DFT results

BAlN2 [P3m1, #156]
functional: B3LYP
computed VBM–CBM gap: 5.9 eV

ordered Zn0.5Cd0.5Se [P4mm, #99], using the SnCdSe2 cell parameters
functional: DFT-LDA
mean density of states in a window of roughly ±0.2 eV centred on EF: 0.431 states/eV per atom
avg. Fermi velocity vF: 4.164 10⁵ m/s

ordered Cd0.8Hg0.2S [P3m1, #156], P3m1 site ordering, fraction of unlike pairs = 10%
functional: PW91
remark: doubtful: it includes the strain energy of another functional's geometry
energy relative to the P3m1 ordering with 20% unlike pairs: -0.237 meV per atom

Ba2LaVO6 [I4/m]
functional: GGA-PBEsol
computed VBM–CBM gap: 1.5 eV

Fe13Mn3 [P4/mmm, #123]
functional: r²SCAN
remark: doubtful: it includes the strain energy of another functional's geometry
E_f: 0.1 eV per atom

ordered GeS0.25Se0.75 [Pm, #6]
functional: rev-vdW-DF2
remark: doubtful
direction-averaged hole mass mh (harmonic mean): 0.473 m_e

HfRuPdSi2 [I-4m2]
functional: rSCAN
remark: doubtful: it includes the strain energy of another functional's geometry
E_f: -0.7 eV per atom

VNb2TaO8 [P2/m, #10], (100) plane strained biaxially by -0.5%
functional: MACE-MPA-0 (machine-learned potential)
average volume per atom: 12 Å3/atom

HfTa3C4 [Pm-3m, #221]
functional: RPBE
lowest ω_opt(Γ) (< 0 if imaginary): 144.4 cm⁻¹

MoReSe4 [P-6m2]
functional: MS2
mean density of states in a window of roughly ±0.2 eV centred on EF: 0.554 states/eV per atom
near-EF spin polarization: 15.95 %
largest local spin magnetic moment μ_spin: 0.351 μB

NaCuO [I4/mmm], -2.4% biaxial strain in the (001) plane
functional: GGA-PBE
average volume per atom: 15 Å3/atom
experiment: unstrained NaCuO (I4/mmm): volume = 15.27 Å³/atom (diffraction)

tin dioxide [Fd-3m, #227]
functional: GGA-PBEsol
computed VBM–CBM gap: 1.6 eV
experiment: SnO2 (rutile, P42/mnm): band gap = 3.5 eV

CoNiGeSi [Pmn2_1, #31], [010] axis strained uniaxially by +1.2%
functional: GGA-PBE
average volume per atom: 13 Å3/atom

ZrMoCoSi2 [I-4m2, #119], (001) plane strained biaxially by +1%
functional: LAK
mean density of states in a window of roughly ±0.2 eV centred on EF: 0.553 states/eV per atom
near-EF spin polarization: 4.15 %
largest local spin magnetic moment μ_spin: 1.618 μB

ordered Hf0.5Zr0.5NbN2 [P2/m, #10], ε_biax = +1.6% in the (001) plane, all other strains zero
functional: GGA-PBEsol
mean nearest-neighbor separation: 2.238 Å
shortest center-to-vertex distance in the Hf coordination polyhedron: 2.228 Å
longest Hf bond length in the first coordination shell: 2.229 Å

ZrMoN2 [P-3m1, #164]
functional: PET-OMat-S (machine-learned potential)
E_f: -0.9 eV per atom

NaCl-type barium selenide
functional: GGA-PBEsol
a-axis length: 6.579 Å
ρ_calc: 5.046 g/cm³
mean nearest-neighbor separation: 3.289 Å
shortest center-to-vertex distance in the Se coordination polyhedron: 3.289 Å
longest Se bond length in the first coordination shell: 3.289 Å
experiment: a = 6.62 Å (rock-salt), density = 5.02 g/cm³ (B1)

CoNiSi2 [Pmc2_1, #26], (010) plane strained biaxially by +1.5%
functional: PET-OMAD-S (machine-learned potential)
strain energy: 4.739 meV per atom
average of the two in-plane principal stresses (tension taken as positive): 4.306 GPa

ordered TiTa0.5Nb0.5N2 [Pmm2, #25]
functional: GGA-PBEsol
ρ_calc: 8.932 g/cm³
mean nearest-neighbor separation: 2.145 Å
a-axis length: 2.935 Å
unit cell dimension b: 5.305 Å
lattice constant c: 5.081 Å
average of the 6 shortest interatomic distances from the Ti site: 2.142 Å

TiC [P63/mmc], +1% biaxial strain in the (10-10) plane
functional: GFN1-xTB (tight binding)
strain energy: 1.289 meV per atom
average of the two in-plane principal stresses (tension taken as positive): 1.759 GPa

TiV3O8 [Cmmm, #65]
functional: GGA-PBE
magnetic moment per atom: 0.2 μ_B/atom

ordered Hg0.5Zn0.5S [P3m1, #156], (0001) plane strained biaxially by -2.4%
functional: Stillinger-Weber (force field)
average volume per atom: 22 Å3/atom

KTi2TaO6 [P4mm, #99]
functional: GGA-PBE
remark: not the ground state
magnetic moment per atom: 0.2 μ_B/atom

antimony telluride, ultrathin sheet
functional: PET-OMAD-S (machine-learned potential)
average in-plane Young's modulus of the sheet: 40.33 N/m

cobalt monosilicide [Pmmn, #59]
functional: PET-OMat-S (machine-learned potential)
remark: without LO-TO splitting
highest optical phonon frequency at Γ: 384 cm⁻¹
experiment: CoSi (B20 cubic, P213): highest zone-centre phonon = 423.4 cm⁻¹ (single crystal, 40 K, inelastic neutron scattering)

BaAuInAs2 [P3m1]
functional: GGA-PBEsol
remark: doubtful
C44: 6.68 GPa
Poisson's ratio (Voigt–Reuss–Hill average): 0.354
polycrystalline P-wave velocity: 3.204 km s⁻¹
transverse wave speed cT in a polycrystalline solid: 1.522 km s⁻¹
Debye temperature (elastic): 169.8 K

Ba2LaRuO6 [R-3, #148]
functional: GGA-PBE
average volume per atom: 16 Å3/atom
experiment: Ba2LaRuO6 (P-1): volume = 15.59 Å³/atom (diffraction)

Zr5SiN8 [I-4, #82]
functional: GGA-PBEsol
remark: doubtful: it includes the strain energy of another functional's geometry
E_f: -1.4 eV per atom

WMoSe4, sheet
functional: r²SCAN
remark: doubtful: it includes the strain energy of another functional's geometry
E_f: -0.7 eV per atom

RuMg [P4/mmm, #123]
functional: WC
average volume per atom: 15 Å3/atom

Ge2BiSb3Te8 [Cm, #8]
functional: GLLB-SC
computed VBM–CBM gap: 0.4 eV

Sc5InN6 [P4/mmm, #123]
functional: GGA-PBEsol
average volume per atom: 11 Å3/atom